DFT results

YScSi2O7 [C2], +3% biaxial strain in the (010) plane | PET-OMAD-S+D3(BJ) (machine-learned potential) | strain-induced change in total energy 17.38 meV/atom | average in-plane normal stress (+ tensile, − compressive) 7.739 GPa
Hf2Pt2S7Se [Cm] | PET-MAD-S 1.6 (machine-learned potential) | lowest optical-branch frequency at the BZ center (negative for an imaginary mode) 35.43 cm-1
rutile TiO2 [P42/mnm], +0.5% biaxial strain in the (001) plane | r²SCAN | static dielectric constant ε0 751.5; vs measured: unstrained TiO2 (rutile, P42/mnm): static permittivity = 114
tetragonal O3 W1 [P4/nmm], ε_biax = +1.5% in the (001) plane | GGA-PBEsol (remark: doubtful) | average electron effective mass 0.23 m_e; vs measured: unstrained O3 W1 (P21/c): electron mass = 0.9 m_e (298 K, approximate value)
orthorhombic F14 Ge1 Si1 Tl6 [Cmmm], under an applied pressure of 4.5 GPa | r²SCAN | harmonic mean of the directional hole effective masses 1.080 m_e
In2GaAlO6 [R3] | LDA | average electron effective mass 0.22 m_e
monoclinic Nb2 Ni1 Si8 Ti5 [Pm], ε_biax = +2% in the (001) plane | GGA-PBEsol | lattice constant a 5.012 angstrom | cell length b 3.676 angstrom | c-axis length 12.85 angstrom | theoretical density 4.988 g/cm³ | mean nearest-neighbour distance 2.449 angstrom | shortest Nb–X distance (X in the first shell) 2.531 angstrom
monoclinic O6 Pb2 Se1 Te1 [Pm] | GGA-PBEsol | theoretical density 7.356 g/cm³ | mean nearest-neighbour distance 1.944 angstrom | lattice constant a 4.420 angstrom | cell length b 5.672 angstrom | c-axis length 6.688 angstrom | conventional unit-cell parameter β 105.1 degrees
tetragonal K1 La1 O4 Zr1 [P4/nmm], using the KLaTiO4 cell parameters | GGA-PBEsol | mean nearest-neighbour distance 2.101 angstrom | avg. NN distance at the Zr site (5 neighbors) 1.979 angstrom
trigonal S3 Se3 Sn2 Ti1 [P3m1], ε_biax = +1.6% in the (0001) plane | PBE+D3(BJ) | strain-induced change in total energy 4.515 meV/atom | average in-plane normal stress (+ tensile, − compressive) 2.116 GPa
half-Heusler TaFeSb | GGA-PBEsol | static dielectric constant ε0 35.6
rhombohedral Cd1 O2 Zn1 [R3m] | r²SCAN | volume per atom 13.9 Å³ per atom
rhombohedral C2 Ge1 Sn2 [R3m] | r2SCAN+rVV10 | volume per atom 17.0 Å³ per atom
rhombohedral Ba1 F6 Sn1 [R-3], ε_biax = +0.75% in the (0001) plane | PET-OMAD-S (machine-learned potential) | strain-induced change in total energy 0.419 meV/atom | average in-plane normal stress (+ tensile, − compressive) 0.600 GPa
hexagonal Mo1 Se4 W1 [P-6m2] | rVV10 (remark: without LO-TO splitting) | ω_max(Γ) 329 cm-1
cubic Co2 Hg1 Ti1 [Fm-3m] | GGA-PBEsol | volume per atom 13.4 Å³ per atom
orthorhombic Pb4 S1 Se4 Te1 Zn2 [Amm2] | GGA-PBEsol (remark: doubtful) | average DOS within approximately ±0.4 eV of the Fermi level 0.082 states/eV per atom
monoclinic O5 V2 [P2_1/c] | PET-OMAD-S (machine-learned potential) | volume per atom 14.0 Å³ per atom; vs measured: O5 V2 (Pmmn): volume = 12.91 Å³/atom (diffraction)
hexagonal K1 P1 Zn1 [P6_3/mmc], ε_biax = +1% in the (0001) plane | revPBE (remark: without LO-TO splitting) | ω_max(Γ) 279 cm-1
orthorhombic PbHfO3 [Pbam], +0.5% uniaxial deformation along [010] | GGA-PBE (remark: doubtful) | harmonic mean of the directional hole effective masses 0.708 m_e
B2 TiNi [Pm-3m], under an applied pressure of 9 GPa | MEAM (force field) | volume per atom 12.4 Å³ per atom; vs measured: TiNi (P21/m) at ambient pressure: volume = 13.73 Å³/atom (diffraction)
Ca4ZnBi [P4mm] | r²SCAN | theoretical bandgap energy 0.00 eV
trigonal Al2 As1 Sb1 [P3m1] | PET-MAD-S 1.6 (machine-learned potential) | c44 27.39 GPa
rhombohedral Nb1 O6 Sc2 Sr1 [R32], under an applied pressure of 1.5 GPa | BLYP | volume per atom 13.4 Å³ per atom
wurtzite BeTe | LDA | theoretical bandgap energy 2.16 eV; vs measured: BeTe (zincblende, F-43m): band gap = 2.7 eV
tetragonal Ag2 Co1 Li4 O4 [P4_2/nmc] | PBE+U | total magnetic moment per atom 0.27 Bohr magnetons per atom
cubic Ba1 O6 Sr1 Ti2 [Fm-3m] | GGA-PBE | lattice constant a 7.979 angstrom | theoretical density 5.449 g/cm³ | mean nearest-neighbour distance 2.160 angstrom
Cs2Pb2Cl3Br3 [Cm] | GGA-PBEsol | theoretical bandgap energy 1.60 eV; vs measured: CsPbBr1.5Cl1.5 (alloy, Pnma): band gap = 2.72 eV
cubic sodium tungsten bronze Na3W4O12 [Im-3m] | r²SCAN | E_form -2.32 eV per atom
ZnV2P4O14 [P-1] | GGA-PBE | maximum site-projected spin moment 1.888 μ_B
hexagonal S1 V1 [P-6m2] | LDA | average DOS within approximately ±0.2 eV of the Fermi level 0.692 states/eV per atom | average electron speed at the Fermi level 3.724 10⁵ m/s
hexagonal Cd2 S1 Se1 [P-6m2], ε_biax = -1.2% in the (0001) plane | GGA-PBEsol (remark: doubtful: the gap is so narrow that the bands may be crossed or inverted) | theoretical minimum direct band gap 0.069 eV